Computed values

Within PBEsol, YAuAl2 intermetallic [#63] is found to have an electronic DOS in a window of about ±0.2 eV centered on the Fermi energy of 0.331 states/eV per atom, a G_VRH of 61.93 GPa, a modulus of elasticity (Hill average) of 155.2 GPa, a Poisson's ratio (Hill) of 0.253, a polycrystalline longitudinal sound velocity of 5.019 km s⁻¹ and a transverse sound velocity v_t of the polycrystalline aggregate of 2.885 km s⁻¹.

Within PBEsol, 4H-SiC (+1% isotropic strain within the (10-10) plane) is found to have an average volume per atom of 11 Å^3/atom. When unstrained SiC (R3m) is measured, the volume is 10.36 Å³/atom (diffraction).

GaSbSSe3 [#1] was studied in r2SCAN (remark: doubtful), where its hole effective mass (harmonic mean over directions) equals 0.518 m0.

Within optB88-vdW, potassium magnesium thallium fluoride (KMgTlF4) [#107] is found to have an effective mass of electrons of 0.61 m0.

Within r2SCAN, indium gallium aluminum phosphide (In2GaAl2P5) [#119] is found to have a cell parameter a of 3.982 Å, a lattice parameter c of 28.30 Å, a mass per unit volume of 3.761 g/cm3, a mean nearest-neighbour distance of 2.414 Å, a shortest Ga–neighbor distance in the first coordination shell of 2.385 Å and a first-shell Ga bond distance (max.) of 2.385 Å.

delafossite PdCoO2 [R-3m] (-1.2% biaxial strain in the (0001) plane) was studied in r2SCAN (remark: without LO-TO splitting), where its ω_max(Γ) equals 719 1/cm. Measurements on unstrained PdCoO2 (delafossite, R-3m) find a highest zone-centre phonon of 730 cm⁻¹ (single crystal).

A15 V3Sn ([110] axis strained uniaxially by -0.5%) was studied in r2SCAN, where its lowest optical phonon frequency at Γ (imaginary shown as negative) equals 92.75 1/cm.

barium lead vanadium oxide (BaPb2V6O18) [#5] was studied in HISS, where its average volume per atom equals 15 Å^3/atom.

Within PBEsol, rubidium lithium telluride (RbLiTe) [#187] is found to have an incompressibility of 19 GPa.

Within HSE06, Fe5Pt intermetallic [#65] is found to have a computed VBM–CBM gap of 0.0 eV.

NaLi2BN2 [#139] was studied in r2SCAN, where its mass per unit volume equals 2.029 g/cm3, its mean nearest-neighbour distance equals 1.788 Å, its cell parameter a equals 3.612 Å, its lattice parameter c equals 9.497 Å and its mean Na-site bond distance (CN = 22) equals 2.908 Å.

chalcopyrite ZnSnN2 was studied in LDA (remark: doubtful: the gap is so narrow that the bands may be crossed or inverted), where its computed VBM–CBM gap equals 0.1 eV.

calcium nickel palladium silicide (CaNiPdSi2) [#119] was studied in PBEsol, where its incompressibility equals 117 GPa.

Within PBEsol, titanium gallium nitride (Ti6GaN) [#148] is found to have an E_f of -0.7 eV atom⁻¹.

magnesium oxide (MgO) [#156] (strained +2.4% in shear between [1-100] and [11-20]) was studied in r2SCAN, where its strain energy equals 1.029 meV/atom and its stress in shear equals 1.160 GPa.

Within PBEsol, CoNi2Cu3Zn3Al3 [#35] is found to have a polycrystalline longitudinal sound velocity of 5.364 km s⁻¹, a transverse sound velocity v_t of the polycrystalline aggregate of 2.491 km s⁻¹ and a Debye temperature (elastic) of 364.5 K.

TiFe4Au intermetallic [#216] was studied in MACE-MPA-0 (machine-learned potential), where its G_VRH equals 73.15 GPa, its modulus of elasticity (Hill average) equals 188.6 GPa, its elastic modulus C11 equals 237.1 GPa, its elastic modulus C12 equals 105.2 GPa, its elastic modulus C44 equals 78.38 GPa and its Poisson's ratio (Hill) equals 0.289.

Y3Ga5O4 [C2] was studied in r2SCAN, where its electronic DOS in a window of about ±0.4 eV centered on the Fermi energy equals 0.273 states/eV per atom.

Ce2O2Te [#164] was studied in TASK, where its electronic DOS in a window of about ±0.2 eV centered on the Fermi energy equals 1.379 states/eV per atom, its spin polarisation near the Fermi level equals 100 % and its largest on-site spin moment equals 0.920 μB.

Within SevenNet-0 (machine-learned potential), SrSiNb2O8 [#12] is found to have an incompressibility of 58 GPa.

Within HISS, Sc3Ir2Tl [P4/mmm] is found to have an electronic DOS in a window of about ±0.4 eV centered on the Fermi energy of 0.244 states/eV per atom.

Within BEEF-vdW, yttrium scandium oxide (Y2Sc2O) [#123] is found to have an incompressibility of 68 GPa.

Within rev-vdW-DF2, Sr2Pt2In intermetallic [#71] is found to have an E_f of -0.8 eV atom⁻¹.

NiCu2 intermetallic [#139] was studied in r2SCAN (remark: without LO-TO splitting), where its ω_max(Γ) equals 257 1/cm.

Na3AgO2 [Ibam] was studied in PBEsol, where its average volume per atom equals 14 Å^3/atom. Experimentally, Na3AgO2 (Ibam) has a volume of 14.74 Å³/atom (diffraction).

Within AM05, Na2MgSnSe4 [I-4] (at 2 GPa) is found to have a computed smallest direct gap of 1.632 eV.

Within PET-OMAD-S (machine-learned potential), barium gold phosphide (Ba2AuP) [#160] is found to have a lowest optical phonon frequency at Γ (imaginary shown as negative) of 52.63 1/cm, an orientation-averaged phonon thermal conductivity at room temperature of 0.776 W/(m K), a lattice thermal conductivity perpendicular to the c axis at room temperature of 0.803 W/(m K), a lattice thermal conductivity parallel to c (300 K) of 0.722 W/(m K) and an average lattice thermal conductivity of the isotopically pure crystal at room temperature of 0.776 W/(m K).

NbCu2 [Immm] was studied in AM05, where its average volume per atom equals 13 Å^3/atom.

barium tantalum tin oxide (Ba2TaSnO6) [#123] ([110] axis strained uniaxially by -1.5%) was studied in MACE-MPA-0 (machine-learned potential), where its strain energy equals 2.000 meV/atom and its axial stress under uniaxial loading (tensile positive) equals -2.854 GPa.

Within PBEsol, ZrNb3C2N2 [#156] (at the lattice parameters of TaNb3C2N2) is found to have a resistivity ρ at 300 K of 49 micro-ohm cm.

Within Stillinger-Weber (force field), cadmium mercury zinc sulfide (CdHgZn2S4) [#8] is found to have an average volume per atom of 22 Å^3/atom.

Zr4C3N [#221] (at the lattice parameters of Ti4C3N) was studied in r2SCAN, where its resistivity ρ at 300 K equals 8 micro-ohm cm.